β-HGaO$_2$ was studied in PET-MAD-S 1.6 (machine-learned potential), where its V/N equals 7.9 A^3/atom. Measurements on HGaO2 (Pnma) find a volume of 8.22 Å³/atom (293 K, diffraction).

NbW$_3$ (No. 221) was studied in DFT-PBEsol, where its V/N equals 16.5 A^3/atom.

Within PET-OMat-S (machine-learned potential), NiCo$_2$FeB$_4$ (No. 6) (P = 16 GPa) is found to have a V/N of 7.5 A^3/atom.

GaIn$_4$As$_5$ (No. 160) was studied in DFT-PBE, where its V/N equals 28.4 A^3/atom.

Within DFT-PBE, half-Heusler BiNiLu (No. 216) is found to have a V/N of 22.2 A^3/atom.

Within DFT-PBEsol, simple cubic BiBaO$_3$ is found to have a V/N of 16.6 A^3/atom. As measured, BiBaO3 (C2/m) has a volume of 16.42 Å³/atom (diffraction).

Within PBE+D3, Cd$_2$SeTe (No. 21) (P-4m2 ordered phase) is found to have a V/N of 31.8 A^3/atom.

Ga$_3$InN$_3$Sb (No. 156) (-0.8% isotropic strain within the (0001) plane) was studied in DFT (LDA), where its V/N equals 14.9 A^3/atom.

Within DFT-PBEsol, Ir$_3$CoHf$_4$Sb$_4$ (No. 215) (uniaxial strain ε = +1.5% along [111]) is found to have a V/N of 20.0 A^3/atom.

Within DFT-PBE, Zr$_2$InRbO$_6$ (No. 121) is found to have a V/N of 13.7 A^3/atom.

Within PET-MAD-S 1.6 (machine-learned potential), Zn$_4$MgS$_4$Se (No. 160) (uniaxial strain ε = +0.75% along [1-100]) is found to have a V/N of 20.9 A^3/atom.

Ga$_2$InP$_3$ (No. 8) (uniaxial strain ε = +0.75% along [100]) was studied in PET-MAD-S 1.6 (machine-learned potential), where its V/N equals 22.1 A^3/atom.

LaSr (No. 65) was studied in DFT-PBEsol, where its V/N equals 41.5 A^3/atom.

Within DFT-PBE, VW$_2$ZrSi$_4$ (No. 25) (P = 4 GPa) is found to have a V/N of 15.0 A^3/atom.

MoWS$_2$Se$_2$ (No. 156) (-1% isotropic strain within the (0001) plane) was studied in GFN1-xTB (tight binding), where its V/N equals 17.8 A^3/atom.

GeSe2 (P-3m1) was studied in vdW-DF-cx, where its V/N equals 22.6 A^3/atom.

ZrGe2 (Cmcm) (+3.6% uniaxial strain along [100]) was studied in DFT-PBEsol, where its V/N equals 18.0 A^3/atom. In the lab, unstrained ZrGe2 (Cmcm) shows a volume of 17.78 Å³/atom (diffraction).

Al$_2$Ga$_4$P$_3$As$_3$ (No. 156) (uniaxial strain ε = +1% along [11-20]) was studied in DFT-PBEsol, where its V/N equals 21.6 A^3/atom.

Si7C6Ge (Imm2) (+1.6% uniaxial strain along [001]) was studied in DFT-PBE, where its V/N equals 11.6 A^3/atom.

SnGe$_2$SiO$_8$ (No. 12) (uniaxial strain ε = +1% along [001]) was studied in rigid-ion Morse (force field), where its V/N equals 9.8 A^3/atom.

SnGeSi2O8 (Pm) (at 5 GPa) was studied in DFT-PBE, where its V/N equals 9.3 A^3/atom.

TiZrMg$_2$S$_6$ (No. 146) was studied in DFT-PBE, where its V/N equals 20.4 A^3/atom.

Within SCC-DFTB (tight binding), Ag (C2/m) (+1.2% biaxial strain in the (001) plane) is found to have a V/N of 19.3 A^3/atom. Measurements on unstrained Ag (Fm-3m) find a volume of 17.05 Å³/atom (293 K, diffraction).

W3MoO12 (Pmm2) was studied in DFT-PBEsol, where its V/N equals 13.9 A^3/atom.

Ba$_3$B$_2$As$_4$ (No. 19) (P = 4 GPa) was studied in DFT-r2SCAN, where its V/N equals 28.5 A^3/atom.

Al$_7$Ni (No. 139) was studied in DFT-r2SCAN, where its V/N equals 14.8 A^3/atom.

Within rVV10, RuSi2 (Fm-3m) is found to have a V/N of 15.7 A^3/atom.

Within DFT (LDA), BC2As (Pmm2) (-1% biaxial strain in the (100) plane) is found to have a V/N of 8.9 A^3/atom.

Within PET-OMAD-S+D3(BJ) (machine-learned potential), YSeH (P-6m2) is found to have a V/N of 15.4 A^3/atom.

Ni$_2$CoFe (No. 216) was studied in DFT-PBEsol, where its V/N equals 10.8 A^3/atom.

Within DFT-PBEsol, SnCdCu$_2$O$_4$ (No. 12) is found to have a V/N of 13.8 A^3/atom.

Co$_2$Ru$_2$NbTa (No. 44) (uniaxial strain ε = -0.5% along [010]) was studied in DFT-r2SCAN, where its V/N equals 13.9 A^3/atom.